Simulation summary

[vdW-DF2] alpha-LaC2: lattice constant a = 4.056 Å, lattice constant c = 6.672 Å; vs lab value: a = 3.939, c = 6.579 Å
[LAK] CrCl2 (Pnnm): lattice constant a = 5.990 Å, lattice constant b = 6.772 Å, lattice constant c = 3.502 Å; vs lab value: a = 5.974, b = 6.624, c = 3.488 Å (diffraction, on the paper's own axes)
[r2SCAN0] Pb2NbO2(SeO3)2Cl (P21): lattice constant a = 8.665 Å, lattice constant b = 5.403 Å, lattice constant c = 10.762 Å, cell angle β = 112.56 degrees
[r2SCAN] Nd3Ni13B2 (neodymium nickel boride) (P6/mmm, No. 191): lattice constant a = 4.995 Å, lattice constant c = 10.829 Å; vs lab value: a = 5.005, c = 10.904 Å (hexagonal, X-ray diffraction)
[r2SCAN+U] Magnéli phase V5O9: lattice constant a = 5.500 Å, lattice constant b = 6.962 Å, lattice constant c = 8.405 Å, cell angle α = 70.55 degrees, cell angle β = 74.75 degrees, cell angle γ = 71.83 degrees; vs lab value: a = 5.47 Å (four-circle X-ray diffraction, on the paper's own axes)
[optB88-vdW] hcp Mg: lattice constant a = 3.173 Å, lattice constant c = 5.223 Å; vs lab value: a = 3.209, c = 5.209 Å (hcp)
[revPBE] CaB4O7 (P21/c): lattice constant a = 8.056 Å, lattice constant b = 9.997 Å, lattice constant c = 14.711 Å, cell angle β = 120.28 degrees
[PBE] pyrite-type OsTe2: lattice constant a = 6.469 Å; vs lab value: a = 6.382 Å (pyrite type)
[r2SCAN+D3] orthorhombic PdSe2: lattice constant a = 5.765 Å, lattice constant b = 5.892 Å, lattice constant c = 7.722 Å; vs lab value: a = 5.72, b = 5.8, c = 7.67 Å (diffraction, on the paper's own axes)
[r2SCANh] B20 ReSi: lattice constant a = 4.755 Å; vs lab value: a = 4.775 Å (FeSi type)
[B3LYP] cubic spinel CdCr2O4: lattice constant a = 8.679 Å; vs lab value: a = 8.58 Å (spinel)
[PBEsol] B2 YAu: lattice constant a = 3.550 Å; vs lab value: a = 3.559 Å (CsCl type, 298 K)